Sc2Hf2O7 in Fd-3m by DFT-PBEsol -> formation enthalpy -3.45 eV/atom
pyrite-type SiO2 in Pa-3 by SOGGA11 -> volume per atom 7.2 Å³/atom [lab value: SiO2 (P3221): volume = 12.56 Å³/atom (diffraction)]
ZrTiVN3 in P3m1, No. 156, (11-20) in-plane biaxial strain of -4.5% by rSCAN -> N(E) within ~0.2 eV of E_F 0.534 states/eV per atom
Cr2MoNb2N5 in P1, No. 1 by DFT-PBEsol -> formation enthalpy -0.75 eV/atom
Mn3Fe2Ni2 in Imm2, No. 44, under 20 GPa by MACE-MPA-0 (machine-learned potential) -> volume per atom 10.1 Å³/atom
CrIBr2 in C2, No. 5, opposite spins on successive (100) layers by DFT (LDA) (remark: doubtful: it includes the strain energy of another functional's geometry) -> energy relative to the FM-initialized state 23.71 meV per Cr atom
Co2PdNi3 in P2/m, No. 10 by MACE-MPA-0 (machine-learned potential) (remark: without LO-TO splitting) -> highest-frequency Γ mode without LO–TO splitting 273 cm-1
Mg2PbSnSe4 in P2/m, No. 10 by TASK (remark: doubtful) -> CBM effective mass 0.30 m_e
CsRbAgBi in Amm2, No. 38 by DFT-HSE06 -> bulk elastic modulus 13 GPa
MgZn3C4N8 in R-3m, No. 166 by PET-MAD-S 1.6 (machine-learned potential) -> volume per atom 10.6 Å³/atom
C2H3AuClN in P21/m, No. 11, under 2 GPa by SevenNet-l3i5+D3(BJ) (machine-learned potential) (remark: without LO-TO splitting) -> highest-frequency Γ mode without LO–TO splitting 3002 cm-1
NbHfB2 in Amm2, No. 38 by DFT-PBEsol -> formation enthalpy -0.82 eV/atom